Calculated properties

AuGdMg2 (space group I4/mmm, No. 139) was studied in PET-OMat-S (machine-learned potential), where its Debye temperature ΘD from the average sound velocity equals 204.9 K.
Within GGA-PBEsol, PbCoRhTi (space group F-43m, No. 216) (remark: not the ground state) is found to have a Debye temperature ΘD from the average sound velocity of 189.1 K.
Within r²SCAN, Y2SrS4 (space group P2/m, No. 10) is found to have a Debye temperature ΘD from the average sound velocity of 340.1 K.
Within PET-MAD-S 1.6 (machine-learned potential), GaInNAs (space group Pm, No. 6) is found to have a Debye temperature ΘD from the average sound velocity of 320.7 K.
Within HSE, Ir2Ca3Sr2 (space group C2/m, No. 12) is found to have a Debye temperature ΘD from the average sound velocity of 192.7 K.
Within GGA-PBEsol, BeCd3SeTe3 (space group P3m1, No. 156) is found to have a Debye temperature ΘD from the average sound velocity of 183.1 K.
1T-PdSe2 was studied in HSE06+D3(BJ), where its Debye temperature ΘD from the average sound velocity equals 279.0 K.
Li2Lu2Pd2SiGe (space group R3m) was studied in r²SCAN, where its Debye temperature ΘD from the average sound velocity equals 304.3 K.
Within r²SCAN, K2MnBr4 (space group I4/mmm) (remark: not the ground state) is found to have a Debye temperature ΘD from the average sound velocity of 169.7 K.
Al2CuCoAg2Ti2 (space group P-4m2, No. 115) was studied in r²SCAN (remark: doubtful), where its Debye temperature ΘD from the average sound velocity equals 331.7 K.
Within GFN1-xTB (tight binding), zinc-blende TiC (space group F-43m, No. 216) is found to have a Debye temperature ΘD from the average sound velocity of 464.9 K. Measurements on TiC (Fm-3m) find a Debye temperature of 923 K.
B3Al3As2Sb4 (space group P3m1, No. 156) was studied in GGA-PBEsol, where its Debye temperature ΘD from the average sound velocity equals 285.8 K.
GaInPu2 (space group P4/mmm, No. 123) was studied in GGA-PBEsol, where its Debye temperature ΘD from the average sound velocity equals 205.6 K.
V2WHfSi4 (space group Pmm2, No. 25) was studied in r²SCAN, where its Debye temperature ΘD from the average sound velocity equals 387.1 K.
Pt2TiZrSi2 (space group P-4m2, No. 115) was studied in GGA-PBEsol, where its Debye temperature ΘD from the average sound velocity equals 354.9 K.
GdCa3NP2 (space group Immm, No. 71) was studied in GGA-PBEsol, where its Debye temperature ΘD from the average sound velocity equals 416.4 K.
Hg2PbZn3S6 (space group P1, No. 1) (keeping the Zn3CdHg2S6 lattice) was studied in HSE, where its Debye temperature ΘD from the average sound velocity equals 177.9 K.
Within PET-MAD-S 1.6 (machine-learned potential), Hf6GeAs2 (space group P-62m, No. 189) (P-62m ordered phase, 42% dissimilar pairs) is found to have a Debye temperature ΘD from the average sound velocity of 281.1 K.
V2SrO4 (space group Cmcm, No. 63) (keeping the CaV2O4 lattice) was studied in GGA-PBEsol, where its Debye temperature ΘD from the average sound velocity equals 728.4 K.
Cd3ZnSeTe3 (space group P3m1) was studied in r²SCAN, where its Debye temperature ΘD from the average sound velocity equals 178.3 K.
Within PET-MAD-S 1.6 (machine-learned potential), GaSb (space group Cmcm, No. 63) is found to have a Debye temperature ΘD from the average sound velocity of 211.0 K. In the lab, GaSb (F-43m) shows a Debye temperature of 265 K.
Zr2BC (space group Cmcm, No. 63) was studied in GGA-PBEsol, where its Debye temperature ΘD from the average sound velocity equals 652.3 K.
Within r²SCAN, ferroelectric orthorhombic HfO2 is found to have a Debye temperature ΘD from the average sound velocity of 507.7 K. When HfO2 (P21/c) is measured, the Debye temperature is 484 K (polycrystal, from elastic constants, from sonic-resonance elastic moduli).
Within HSE, NbRuMo4 (space group Cmmm) is found to have a Debye temperature ΘD from the average sound velocity of 455.9 K.